Sc3Y2N5 (I4/mmm) by PBE (remark: doubtful: it includes the strain energy of another functional's geometry) -> formation energy from the elements -1.79 eV per atom
trigonal MgSn3Zn2O6 (P3m1) by rVV10 -> formation energy from the elements -1.50 eV per atom
orthorhombic Tl2La2Sb2O (Imm2) by PBE+D3(BJ) (remark: doubtful: it includes the strain energy of another functional's geometry) -> formation energy from the elements -1.10 eV per atom
orthorhombic Ta3CN2 (Amm2) by rVV10 (remark: doubtful: it includes the strain energy of another functional's geometry) -> formation energy from the elements -0.90 eV per atom
monoclinic Zn6S2Se3Te (Cm) by PBEsol -> formation energy from the elements -0.65 eV per atom
rhombohedral SnGe2N4 (R3m) by LDA (remark: doubtful: it includes the strain energy of another functional's geometry) -> formation energy from the elements -0.22 eV per atom
Laves phase KBi2 by LDA -> formation energy from the elements -0.34 eV per atom
tetragonal VFePt3Ni3 (P-4m2) by PBE -> formation energy from the elements -0.28 eV per atom
Cu3PS4 (Pmc21) by PBE+D3 (remark: doubtful: it includes the strain energy of another functional's geometry) -> formation energy from the elements -0.23 eV per atom
Sr3YSi8 (R32) by PBE -> formation energy from the elements -0.34 eV per atom
rhombohedral MnZrO3 (R3c) by PBE -> formation energy from the elements -2.59 eV per atom
ScBa2TaO6 (Amm2) by PBEsol -> formation energy from the elements -3.27 eV per atom
tetragonal Mg2SnPI3 (P4/mmm) by LDA -> formation energy from the elements -0.74 eV per atom
Ti4CAs (I-4m2) by PBEsol -> formation energy from the elements -0.26 eV per atom
BaCuHfO4 (I4mm) by PBE (remark: doubtful: it includes the strain energy of another functional's geometry) -> formation energy from the elements -2.25 eV per atom
orthorhombic SnSi2O6 (C222) by PBE (remark: doubtful: it includes the strain energy of another functional's geometry) -> formation energy from the elements -2.26 eV per atom
orthorhombic ordered Hf0.75Zr0.25Se2 (Pmm2) by PBE (remark: doubtful: it includes the strain energy of another functional's geometry) -> formation energy from the elements -1.04 eV per atom
monoclinic ordered Hf0.5Zr0.5Ta0.5Nb0.5S4 (P2/m) by PBEsol (remark: doubtful: it includes the strain energy of another functional's geometry) -> formation energy from the elements -1.32 eV per atom
monoclinic ordered In0.5Ga1.5O3 (Cm) by revPBE (remark: doubtful: it includes the strain energy of another functional's geometry) -> formation energy from the elements -1.52 eV per atom
La3TiAl2O9 (P4/mmm) by r2SCAN (remark: doubtful: it includes the strain energy of another functional's geometry) -> formation energy from the elements -3.61 eV per atom
hexagonal ordered Ge2Al0.5In0.5N (P-6m2) by LDA -> formation energy from the elements 0.16 eV per atom
orthorhombic LiPTeO6 (Imma) by PBEsol -> formation energy from the elements -1.54 eV per atom
rhombohedral MoSTe (R3m) by LDA -> formation energy from the elements -0.65 eV per atom
hexagonal gallium mononitride (P-6m2) by PBE+D3(BJ) -> formation energy from the elements 0.34 eV per atom [experiment: GaN (P63mc): formation enthalpy -100 kJ/mol, or -0.54 eV/atom]
Pb2SSe (P4/mmm) by MACE-MPA-0 (machine-learned potential) -> formation energy from the elements -0.55 eV per atom
trigonal Mg2CdZn3Se6 (P3m1) by PBE (remark: doubtful: it includes the strain energy of another functional's geometry) -> formation energy from the elements -0.85 eV per atom
trigonal Mo4GaCP2 (P-3m1) by SevenNet-0 (machine-learned potential) -> formation energy from the elements -0.36 eV per atom
tetragonal Be8ErV4 (I4/mmm) by PBE -> formation energy from the elements 0.16 eV per atom
hexagonal Ba2H3NO6 (P-62m) by PBE -> formation energy from the elements -1.57 eV per atom
cubic RuBiO3 (Pm-3m) by PBE (remark: doubtful) -> formation energy from the elements -0.65 eV per atom
cubic YPb2BiO6 (Fm-3m) by LDA (remark: doubtful: it includes the strain energy of another functional's geometry) -> formation energy from the elements -1.81 eV per atom
cubic trimagnesium diantimonide (Pn-3m) by PET-OMAD-S (machine-learned potential) -> formation energy from the elements -0.25 eV per atom [experiment: Mg3Sb2 (P-3m1): formation enthalpy -68.1 kcal/mol]